Computed values

[PET-OMat-S (machine-learned potential)] ordered Sc₀.₅In₀.₅Co₃N [P4/mmm, #123], -1% biaxial strain in the (001) plane: volume = 11.2 Å^3/atom
[PBE+D3(BJ)] ordered W₀.₇₅Mo₀.₂₅Se₂ [Imm2, #44], -3% biaxial strain in the (010) plane: volume = 18.9 Å^3/atom
[DFT (LDA)] VTa₂N₃ [P-6m2, #187]: volume = 9.8 Å^3/atom
[MACE-MPA-0 (machine-learned potential)] Al₃YO₆ [C2/m, #12], -0.75% biaxial strain in the (001) plane: volume = 11.5 Å^3/atom
[revPBE] NiSi2 [Fm-3m]: volume = 13.7 Å^3/atom [observed: volume 13.17 Å³/atom (diffraction)]
[SevenNet-l3i5 (machine-learned potential)] hafnium dioxide [P4₂/nmc, #137]: volume = 11.3 Å^3/atom [observed: HfO2 (P21/c): volume 11.53 Å³/atom (diffraction)]
[PET-MAD-S 1.6 (machine-learned potential)] rammelsbergite (nickel diarsenide) [Pnnm, #58], -1.6% biaxial strain in the (001) plane: volume = 16.0 Å^3/atom [observed: unstrained NiAs2 (Pnnm): volume 16.29 Å³/atom (diffraction)]
[PET-OMAD-S (machine-learned potential)] Ba2TiMoO6 [P4/mmm]: volume = 12.8 Å^3/atom
[PET-MAD-S 1.6 (machine-learned potential)] β-lithium orthophosphate, +0.75% biaxial strain in the (100) plane: volume = 9.7 Å^3/atom [observed: unstrained Li3PO4 (Pmn21): volume 9.72 Å³/atom (diffraction)]
[rev-vdW-DF2] ordered GeS₀.₂₅Se₀.₂₅Te₀.₅ [Pm, #6], -1% biaxial strain in the (001) plane: volume = 25.1 Å^3/atom
[DFT-PBE] Sc2O2Se [I4/mmm]: volume = 15.0 Å^3/atom
[PBE+U] TiO2 [P6222]: volume = 20.3 Å^3/atom [observed: TiO2 (P42/mnm): volume 10.41 Å³/atom (diffraction)]